Calculated properties

We ran derived from HSE06, and from a hydrogen-like model (on r2SCAN+rVV10's band mass), and from the study of a defect (r2SCAN+rVV10, against HSE06's band edges) on In on Cd's site in Cd3Te2S (P3m1) and found that its formation energy of the ionised indium dopant for a Fermi level at the conduction band edge is 0.22 eV. We ran HSEsol on SrCu2O2 (I4_1/amd) and found that its formation energy is -1.49 eV/atom. When Rb2LiGaF6 (R-3m) is calculated with r2SCAN, the compression modulus is 47 GPa. We ran r2SCAN on a (001) slab of Nb3B4 (Immm) and found that its surface energy γ is 3.21 J/m^2. When a (2-1-12) slab of Nb10Ge7 (P-31m) is calculated with r2SCAN, the work function φ is 4.19 eV. We ran G0W0 with spin-orbit coupling on InAsSe3 (Cmc21) and found that its calculated band gap E_g is 1.21 eV. When BaAl5 (P6/mmm) is calculated with r2SCAN, the calculated density is 3.46 g/cm3, the E_hull (compound itself excluded from the hull) is 76 meV atom⁻¹, the atomisation energy per atom is 3.49 eV/atom and the density of states at the Fermi level is 0.40 per eV per atom. When a (0001) slab of CaAl2As2O7 (R32) is calculated with r2SCAN, the surface energy γ is 0.82 J/m^2. We ran PBEsol on CuMnCl3 (R-3) and found that its magnetization M is 0.00 μB/atom. We ran r2SCAN+rVV10 on zinc blende BePo and found that its mean atomic volume is 25.1 Å³ per atom. When Ba3Pd2Zn7 (I4/mmm) is calculated with r2SCAN, the mean atomic volume is 26.8 Å³ per atom. In experiments on Ga2O3 (β, C2/m), the bulk modulus is 185 GPa (Voigt average from measured single-crystal stiffnesses). We ran r2SCAN on Ga2O3 (Pbcn) and found that its compression modulus is 235 GPa. As measured, AgAuCl4 (C2/c) has a volume of 24.88 Å³/atom (diffraction). We ran r2SCAN+D4 on AgAuCl4 (C2/c) and found that its mean atomic volume is 24.6 Å³ per atom. We ran r2SCAN+rVV10 on Hg2I3Br (Cm) and found that its G is 6 GPa and its Young's modulus is 14 GPa. We ran PBEsol on a (0001) slab of Hf3Ta2Ge3 (P6_3/mcm) and found that its surface energy γ is 2.24 J/m^2. We ran r2SCAN on a (0001) slab of MAX-phase Zr2InN (slab: large) and found that its r2SCAN-calculated fluorine adsorption energy ΔE_F is -3.101 eV. When a (100) slab of Hf3Tl (I4/mmm) is calculated with r2SCAN, the surface energy γ is 1.75 J/m^2. When Ti2GeSi3 (Pmmn) is calculated with PBEsol, the G is 106 GPa and the Young's modulus is 253 GPa. When Ca2AlO3Br (P4/nmm) is calculated with HSE06, the calculated band gap E_g is 5.69 eV. When ThNb2O7 (Cmcm) is calculated with r2SCAN, the calculated density is 6.54 g/cm3, the E_hull (compound itself excluded from the hull) is 13 meV atom⁻¹ and the atomisation energy per atom is 7.15 eV/atom. When Mg2Cd3Se5 (I-4m2) is calculated with HSE06, the calculated band gap E_g is 2.19 eV. We ran r2SCAN on a (100) slab of Co7Pd24Pb (Pm-3m) and found that its surface energy γ is 1.40 J/m^2. We ran r2SCAN+rVV10 on a (011) slab of La2Te2S (Cmc2_1) and found that its surface energy γ is 0.69 J/m^2. When KC3O4N3 (P2_1/m) is calculated with r2SCAN, the mean atomic volume is 15.2 Å³ per atom. We ran r2SCAN on B at an interstitial site in La18Ni12O41 (Cm) and found that its relaxation volume of one B interstitial is 36.5 Å³ and its ΔM_tot of the cell on adding one B atom is 0.96 Bohr magnetons. When MnAl31O48 (P1) is calculated with r2SCAN, the G is 119 GPa and the Young's modulus is 309 GPa. When Ta2NbC3 (Immm) is calculated with r2SCAN, the G is 227 GPa and the Young's modulus is 555 GPa. As measured, SnS2 (P-3m1) has a density of 4.5 g/cm³ (288 to 298 K). We ran vdW-DF-cx on 4H-SnS2 (P63mc) and found that its calculated density is 4.44 g/cm3 and its E_hull (compound itself excluded from the hull) is -48 meV atom⁻¹. When the (101) surface of LiGeBO4 (I-4) is calculated with r2SCAN (remark: may be polar), the surface energy γ is 1.24 J/m^2. We ran r2SCAN on ZrTaTc2 (Fm-3m) and found that its mean atomic volume is 16.7 Å³ per atom. We ran r2SCAN on the (10-1) surface of La2IrGe (P21/m) and found that its work function φ is 2.48 eV. When a (010) slab of LuWO4 (P2/c) is calculated with r2SCAN, the surface energy γ is 0.92 J/m^2.